Simulation summary

Ba2TiPbO6 (Amm2, No. 38) / MACE-MPA-0 (machine-learned potential) / VRH shear modulus G 48.26 GPa / VRH Young's modulus 121.5 GPa / Hill-averaged Poisson ratio 0.259 / polycrystalline longitudinal sound velocity 4.674 km s⁻¹ / polycrystalline transverse sound velocity 2.665 km s⁻¹ / Debye temperature ΘD from the average sound velocity 355.3 K
shcherbinaite (V2O5), -3.6% biaxial strain in the (001) plane / PBEsol / average volume per atom 12.7 Å^3/atom [measured: unstrained V2O5 (Pmmn): volume = 12.80 Å³/atom (292 K, diffraction)]